Simulation summary

Within r²SCAN, brannerite-type zinc metavanadate is found to have a modulus of rigidity of 37 GPa and a modulus of elasticity of 93 GPa.

tetragonal NiCu2Ge [P4/mmm] was studied in r²SCAN, where its modulus of rigidity equals 56.9 GPa and its modulus of elasticity equals 153 GPa.

Within r²SCAN, monoclinic Al3Pt6Ge2Si [P2_1] is found to have a modulus of rigidity of 26 GPa and a modulus of elasticity of 74 GPa.

Within r²SCAN, tetragonal NiTbGe [I4_1md] is found to have a modulus of rigidity of 44 GPa and a modulus of elasticity of 117 GPa.

Within r²SCAN, rhombohedral Dy31SbO48 [R3] is found to have a modulus of rigidity of 65 GPa and a modulus of elasticity of 171 GPa.

orthorhombic Cu2GeO3 [Pma2] was studied in r²SCAN, where its modulus of rigidity equals 15 GPa and its modulus of elasticity equals 42 GPa.

monoclinic Ru4HgAg3O12 [C2/m] was studied in r²SCAN, where its modulus of rigidity equals 24 GPa and its modulus of elasticity equals 66 GPa.

trigonal Al3AsS3 [P3m1] was studied in r²SCAN+rVV10, where its modulus of rigidity equals 29 GPa and its modulus of elasticity equals 74 GPa.

tetragonal HfY10CaON11 [P4/mmm] was studied in r²SCAN+rVV10, where its modulus of rigidity equals 129 GPa and its modulus of elasticity equals 309 GPa.

Sr2RhSn [Amm2] was studied in r²SCAN, where its modulus of rigidity equals 14 GPa and its modulus of elasticity equals 36 GPa.

Within GGA-PBEsol, hexagonal TaTi2AlN4 [P6_3/mmc] is found to have a modulus of rigidity of 170 GPa and a modulus of elasticity of 430 GPa.

Within r²SCAN+rVV10, orthorhombic Cu2CaBa2Si2 [Immm] is found to have a modulus of rigidity of 19 GPa and a modulus of elasticity of 48 GPa.

Measurements on CaMgSi2O6 (C2/c) find a shear modulus of 73 GPa (powder, ultrasonic interferometry) and a Young's modulus of 160.3 GPa (diopside). Within r²SCAN+rVV10, diopside (CaMgSi2O6) [C2/c] is found to have a modulus of rigidity of 76 GPa and a modulus of elasticity of 189 GPa.

Within r²SCAN, rhombohedral Al16Gd12Si3O48 [R3] is found to have a modulus of rigidity of 99 GPa and a modulus of elasticity of 249 GPa.

Within r²SCAN, Cs3Pt6Ge4Si2 [Fmmm] is found to have a modulus of rigidity of 18 GPa and a modulus of elasticity of 46 GPa.

rhombohedral La9C48O8 [R-3m] was studied in r²SCAN+rVV10, where its modulus of rigidity equals 75 GPa and its modulus of elasticity equals 184 GPa.